Task: estimate the r²SCAN result for MnLiSi₂O₆ (C2/c, monoclinic).
Answer: maximum atom-resolved spin moment 3.760 Bohr magnetons

Task: estimate the DFT-LDA result for Ba2OCl2 (Cmmm).
Answer: E_f -2.78 eV atom⁻¹

Task: estimate the GGA-PBE result for Sc2InGaN4 (Pmmm).
Answer: energy relative to the Pmm2 ordering 9.147 meV per atom

Q: What does rev-vdW-DF2 give for InZnScO₄ (R3m, rhombohedral) (biaxially strained by +1% in the (0001) plane)?
A: The theoretical band gap is 1.64 eV.

Task: estimate the GGA-PBE result for NbTaNa₂O₆ (P4mm, tetragonal).
Answer: lowest optical-branch frequency at the BZ center (negative for an imaginary mode) -111.2 cm^-1 and ε∞ (isotropic average) 5.191

Task: estimate the Tersoff (force field) result for SiGe (P6₃/mmc, hexagonal) (uniaxially strained by -1.2% along [11-20]).
Answer: strain energy per atom 1.405 meV per atom and axial stress under uniaxial loading (tensile positive) -1.744 GPa

Q: What does rVV10 give for PtTiS₂Se₂ (C2/m, monoclinic)?
A: The mass density is 6.003 g/cc, the average nearest-neighbor distance ⟨dNN⟩ is 2.494 Å, the lattice constant a is 13.12 Å, the lattice parameter b is 3.600 Å, the length of lattice vector c is 6.081 Å and the lattice angle β of the conventional cell is 116.4 °.

Q: What does PBE+D3 give for In2GaAl2Sb5 (R3m) (+1% uniaxial strain along [1-100])?
A: The strain energy per atom is 0.639 meV per atom and the axial stress under uniaxial loading (tensile positive) is 0.650 GPa.

Q: What does mBJ give for AlGaP₂ (Cm, monoclinic) (uniaxially strained by -1.2% along [010])?
A: The harmonic mean of the directional hole effective masses is 0.431 mₑ.

Q: What does GLLB-SC give for Ga8P3As3Sb2 (Pm)?
A: The effective mass of electrons is 0.06 mₑ.

Task: estimate the GGA-PBE result for CdZn3Se3Te (Pmm2) (+3.6% shear strain between [010] and [100]).
Answer: effective mass of electrons 0.07 mₑ

Task: estimate the rev-vdW-DF2 result for In4C2Sn (R3m) (+3% biaxial strain in the (0001) plane).
Answer: mean density of states in a window of roughly ±0.2 eV centred on EF 0.337 states/eV per atom, strain energy per atom 12.40 meV per atom and mean in-plane stress (negative in compression) 3.227 GPa

Q: What does r²SCAN give for Zr₂N₂S (P6₃/mmc, hexagonal) (shear strain of +0.75% between the [1-100] and [11-20] directions)?
A: The theoretical band gap is 0.90 eV.
In experiments on Zr2N2S (P63/mmc), the optical gap is 2.9 eV (film, nanostructure, 99 nm, ellipsometry).

Q: What does DFT-LDA give for rock-salt YSe (biaxially strained by +2.4% in the (001) plane) (remark: without LO-TO splitting)?
A: The ω_max(Γ) is 230 cm^-1.

Q: What does rVV10 give for ZnPbSe₂ (P3m1, trigonal)?
A: The lowest optical-branch frequency at the BZ center (negative for an imaginary mode) is 19.45 cm^-1.

Task: estimate the GGA-PBEsol result for Cd₄Te₃Se (P-43m, cubic) (shear strain of +1.8% between the [001] and [110] directions).
Answer: theoretical minimum direct band gap 0.460 eV